Computed values

DFT-PBE run on tetragonal SRO in I4/mcm, +1.2% biaxial strain in the (001) plane finished: magnetization M = 0.37 μ_B/atom [lab value: unstrained SrRuO3 (orthorhombic distorted perovskite (GdFeO3 type), Pnma): saturation moment per atom = 0.28 μB (high-field magnetization)]
DFT-PBEsol run on FeCoO2 in P3m1 finished: magnetization M = 1.70 μ_B/atom
DFT (LDA) run on L12 PdFe3 in Pm-3m finished: magnetization M = 1.97 μ_B/atom
AM05 run on tetragonal VNbO4 in I-4m2 finished: magnetization M = 0.31 μ_B/atom